At the GGA-PBEsol level, Sr₂NI (R3̄m) shows a density of 5.016 g/cm³, a mean distance to the nearest neighbour of 2.833 Å, a lattice constant a of 3.964 Å, a lattice constant c of 23.07 Å and a mean distance from the I site to its 6 nearest neighbours of 3.413 Å. In the lab, it shows a = 4.01 Å (powder diffraction).
According to GGA-PBEsol, TiHfCO (P4/mmm) has a density of 9.823 g/cm³, a mean distance to the nearest neighbour of 2.191 Å, a lattice constant a of 3.099 Å, a lattice constant c of 4.477 Å and a mean distance from the O site to its 6 nearest neighbours of 2.207 Å.
At the GGA-PBEsol level, Mg₂SiSe₄ (Fd3̄m) shows a density of 4.239 g/cm³, a mean distance to the nearest neighbour of 2.420 Å, a lattice constant a of 10.71 Å and a mean distance from the Se site to its first shell of neighbours of 2.316 Å.
At the GGA-PBEsol level, zinc-blende BAs (-1.2% biaxial strain in the (001) plane) shows a density of 5.306 g/cm³, a mean distance to the nearest neighbour of 2.058 Å, a shortest distance from B to its first shell of neighbours of 2.058 Å, a longest distance from B to its first shell of neighbours of 2.058 Å and a strain normal to the (001) plane of 0.630 %. In the lab, unstrained BAs (F-43m) shows a density of 5.22 g/cm³.
According to GGA-PBEsol, TaAl₂ (I4/mmm) has a density of 7.950 g/cm³, a mean distance to the nearest neighbour of 2.785 Å, a lattice constant a of 2.785 Å, a lattice constant c of 12.65 Å and a mean distance from the Ta site to its 12 nearest neighbours of 2.840 Å.
At the GGA-PBEsol level, antiperovskite Ti₃InN shows a density of 6.326 g/cm³, a mean distance to the nearest neighbour of 2.247 Å, a lattice constant a of 4.151 Å and a mean distance from the Ti site to its 2 nearest neighbours of 2.075 Å. Experiment gives it a density of 6.15 g/cm³ (cubic, X-ray density) and a = 4.19 Å (powder).
At the r²SCAN level, Sr₂PdSe₃ (Immm) shows a density of 5.267 g/cm³, a mean distance to the nearest neighbour of 2.694 Å, a lattice constant a of 4.197 Å, a lattice constant b of 4.908 Å, a lattice constant c of 15.87 Å and a mean distance from the Se site to its first shell of neighbours of 2.485 Å.
At the GGA-PBEsol level, In2AlAs3 (Imm2) shows a density of 5.069 g/cm³, a mean distance to the nearest neighbour of 2.517 Å, a lattice constant a of 4.206 Å, a lattice constant b of 12.61 Å, a lattice constant c of 5.947 Å and a mean distance from the As site to its 4 nearest neighbours of 2.577 Å.